Relaxed structures from a DFT study of InP (F-43m) with N on 6.25% of the P sites (1.2×10²¹ cm⁻³); periodic array of neutral dopants, at the undoped r2SCAN+rVV10 lattice

They can include metastable forms, forms that only their symmetry keeps from distorting, and reference structures, such as a clean host or a free molecule. Many lattices were held, and may come from another functional.

A doped cell (In16P15N), relaxed in r2SCAN on the undoped crystal's lattice:
{"group": "I-43m", "cell": {"a": 11.771}, "sites": [["In", "8c", 0.1104, 0.1104, 0.8896], ["In", "24g", 0.125, 0.3727, 0.6273], ["N", "2a", 0, 0, 0], ["P", "6b", 0, 0, 0.5], ["P", "24g", 0.0002, 0.2454, 0.7546]]}
